Calculated properties

compound, symmetry, case, functional, result, measured
trigonal Ba3P2Se8, "P-3m1, No. 164", -, r2SCAN+rVV10, theoretical least direct gap 0.95 eV, -
tetragonal BaCl2·2H2O, "P4/nmm, No. 129", -, r²SCAN, density 3.11 g/cm³; energy above competing phases 31 meV/atom; cohesive energy 3.84 eV/atom, BaCl2(H2O)2 (P21/c): density = 3.097 g/cm³ (listed as specific gravity)
tetragonal Bi3CaO4Cl3, "I4mm, No. 107", -, r2SCAN+rVV10, density 6.94 g/cm³; energy above competing phases 20 meV/atom; cohesive energy 4.13 eV/atom, -
monoclinic BaSb2O4, "C2/c, No. 15", -, r²SCAN, volume 19 Å³ per atom, -
rhombohedral TiRaO3, "R3m, No. 160", -, r²SCAN, theoretical least direct gap 3.61 eV, -
ScHfTi, P-6m2, -, the learned potential PET-MAD, height above the crystal of the lowest other structure that a search finds -28 meV per atom, -
monoclinic RuCuO3, "C2, No. 5", -, r²SCAN, largest atomic moment 0.89 μB; magnetisation 0.00 T, -
Fe3PtC, Pm-3m, -, r²SCAN, formation energy 0.0 eV per atom, -
tetragonal HgSr2F6, "I4/mmm, No. 139", -, r²SCAN, density 5.83 g/cm³; energy above competing phases 8 meV/atom; cohesive energy 4.39 eV/atom, -
monoclinic GaMnO3, "Cc, No. 9", -, r2SCAN+U, volume 10 Å³ per atom, -
hexagonal Tl3BO3, "P-62m, No. 189", -, HSE06, theoretical least direct gap 1.82 eV, -
orthorhombic V2LiF7, "Immm, No. 71", -, r2SCAN+rVV10, theoretical least direct gap 0.51 eV, -
monoclinic GeSi2O6, "C2, No. 5", -, r²SCAN, density 3.21 g/cm³; energy above competing phases 29 meV/atom; cohesive energy 5.95 eV/atom, -
rhombohedral FeNaS2, "R3, No. 146", -, r²SCAN, density 2.25 g/cm³; energy above competing phases 67 meV/atom; cohesive energy 3.75 eV/atom, -
cubic SrSi2, -, -, HSE06, theoretical least direct gap 0.05 eV, "smallest direct gap = 0.04 eV (polycrystal, interband onset in infrared optical conductivity)"
monoclinic Be2Sr3O5, "P2_1/c, No. 14", -, HSE06, net magnetic moment 0.0 μB per atom, -
tetragonal RbO4, "I422, No. 97", -, r²SCAN, theoretical band gap 0.0 eV, -
rhombohedral MgBaNH, "R-3m, No. 166", -, r²SCAN, net magnetic moment 0.0 μB per atom, -
BiAlBr6, P-1, -, HSE06, theoretical least direct gap 3.64 eV, -
MnFe3B, Cmcm, -, r²SCAN, volume 11 Å³ per atom, -
orthorhombic V3AsN, "Cmcm, No. 63", NSP calculation, r²SCAN, volume 12 Å³ per atom, -
tetragonal HfRu2Si, "I4/mmm, No. 139", NSP calculation, GGA-PBE, bulk modulus 226 GPa, -
CsBaAcCl6, P-6, -, GGA-PBE, formation energy -2.5 eV per atom, -
orthorhombic Fe2Zr5H12, "Cmmm, No. 65", -, r²SCAN, formation energy -0.5 eV per atom, -
KRuWO6, F-43m, -, r²SCAN, largest atomic moment 1.19 μB; magnetisation 0.00 T; size of the spin polarisation at Fermi level 0.0 %; lead of parallel spins over the best other order -168.5 meV per magnetic atom, -
rhombohedral YNaTe2, "R-3m, No. 166", -, r²SCAN, net magnetic moment 0.0 μB per atom, -
orthorhombic CrY2O4, "Immm, No. 71", -, r2SCAN+U, theoretical band gap 2.5 eV, -
tetragonal Ir2RhNb, "P4/mmm, No. 123", -, r²SCAN, density 16.39 g/cm³; energy above competing phases -3 meV/atom; cohesive energy 7.18 eV/atom; states at Fermi level 0.37 per eV per atom, -
cubic BeLi3H5, "Fm-3m, No. 225", -, r²SCAN, volume 9 Å³ per atom, -
cubic LuCa3, "Pm-3m, No. 221", -, r²SCAN, net magnetic moment 0.0 μB per atom, -
orthorhombic InTlSe2, "Cmc2_1, No. 36", -, rev-vdW-DF2, volume 32 Å³ per atom, InTlSe2 (I4/mcm): volume = 27.77 Å³/atom (diffraction)
monoclinic PdHgRb2F6, "P2_1/c, No. 14", -, r²SCAN, density 5.72 g/cm³; energy above competing phases 17 meV/atom; cohesive energy 3.27 eV/atom, -